## CaAl2Si2-type BaMg$_{2}$As$_{2}$
PET-OMAD-S (machine-learned potential) results
remark: without LO-TO splitting
top zone-centre optical mode: 257 cm^-1

## cadmium zinc selenide (CdZnSe$_{2}$) (space group P$\bar{4}$m2)
PET-MAD-S 1.6 (machine-learned potential) results
remark: without LO-TO splitting
top zone-centre optical mode: 198 cm^-1

## akimotoite (MgSiO$_{3}$) (space group R$\bar{3}$), at a pressure of 3 GPa
PET-OMAD-S (machine-learned potential) results
remark: without LO-TO splitting
top zone-centre optical mode: 789 cm^-1
experiment: MgSiO3 (R-3) at ambient pressure: highest zone-centre phonon = 802 cm⁻¹ (powder, 293 K, Raman spectroscopy)

## BAl$_{2}$P$_{3}$ (space group Imm2)
DFT (PBEsol) results
remark: without LO-TO splitting
top zone-centre optical mode: 679 cm^-1

## Ti$_{3}$NbCN$_{3}$ (space group P4mm)
SevenNet-l3i5 (machine-learned potential) results
remark: without LO-TO splitting
top zone-centre optical mode: 681 cm^-1

## B2 IrAl (space group Pm$\bar{3}$m), at a pressure of 10 GPa
DFT (PBE) results
remark: without LO-TO splitting
top zone-centre optical mode: 305 cm^-1

## thallium yttrium sulfide (TlYS$_{2}$) (space group R$\bar{3}$m)
PET-OMAD-S (machine-learned potential) results
remark: without LO-TO splitting
top zone-centre optical mode: 264 cm^-1

## gamma TiAl, at a pressure of 6 GPa
DFT (PBEsol) results
remark: without LO-TO splitting
top zone-centre optical mode: 339 cm^-1

## strontium copper selenide (SrCu$_{2}$Se$_{2}$) (space group I4/mmm)
DFT (PBEsol) results
remark: without LO-TO splitting
top zone-centre optical mode: 187 cm^-1

## IrCu2Al3 (space group P4/mmm)
DFT (PBEsol) results
remark: without LO-TO splitting
top zone-centre optical mode: 381 cm^-1

## CsCl-type YAg
DFT (PBEsol) results
remark: without LO-TO splitting
top zone-centre optical mode: 124 cm^-1

## indium gallium antimonide (InGa$_{3}$Sb$_{4}$) (space group P$\bar{4}$m2)
DFT (PBEsol) results
remark: without LO-TO splitting
top zone-centre optical mode: 215 cm^-1

## α-Li$_{2}$O, -1% biaxial strain parallel to (001)
DFT (PBEsol) results
remark: without LO-TO splitting
top zone-centre optical mode: 553 cm^-1
experiment: unstrained Li2O (antifluorite, Fm-3m): highest zone-centre phonon = 520 cm⁻¹ (powder, Raman spectroscopy)

## CsCl-type TiRu, at a pressure of 6 GPa
DFT (PBEsol) results
remark: without LO-TO splitting
top zone-centre optical mode: 245 cm^-1

## rock-salt TiN, uniaxial strain ∥ [111]: +2.4%
MEAM (force field) results
remark: without LO-TO splitting
top zone-centre optical mode: 537 cm^-1

## Al$_{2}$BAs$_{3}$ (space group P3m1), shear strain of +1.2% between the [1$\bar{1}$00] and [0001] directions
DFT (PBEsol) results
remark: without LO-TO splitting
top zone-centre optical mode: 629 cm^-1